Calculated properties

With MACE-MPA-0 (machine-learned potential), we obtain for Cd$_2$ZnTe$_3$ in P3m1, No. 156 a K$_0$ of 37 GPa.
Calculations on Mo$_2$ZrTiN$_4$ in Pmm2, No. 25 with PBEsol yield an E$_f$ of -1.13 eV per atom.
With PBE, we obtain for Zn$_2$SeTe in Pmmm, No. 47 an average volume per atom of 21.6 Å³/atom.
Calculations on double perovskite barium manganese tungstate in Fm$\bar{3}$m, no. 225 with r2SCAN yield a total magnetic moment per atom of 0.00 μB/atom.
Calculations on Ge$_2$Cd$_2$SeTe$_3$ in Pmmm, No. 47 with PBEsol yield an average volume per atom of 25.4 Å³/atom.
Calculations on Sn3N4 in P31c (+1.2% uniaxial strain along [1-100]) with r2SCAN yield a calculated direct band gap of 0.662 eV. As measured, unstrained Sn3N4 (Fd-3m) has a band gap of 1.6 eV (powder, soft X-ray absorption and emission spectroscopy).
Calculations on Mo7Ag in C2/m (+1% biaxial strain in the (001) plane) with PBEsol yield a maximum first-shell Mo–neighbour separation r$_{max}$ of 3.226 angstrom and a lattice strain Δd/d$_0$ of the (001) planes of -0.912 %.
Calculations on O3-NaCoO$_2$ (+1% axial strain in the [1$\bar{1}$00] direction) with WC yield an E$_{strained}$ − E$_{unstrained}$ of 0.752 meV atom⁻¹ and a uniaxial stress σ (positive in tension) of 2.606 GPa.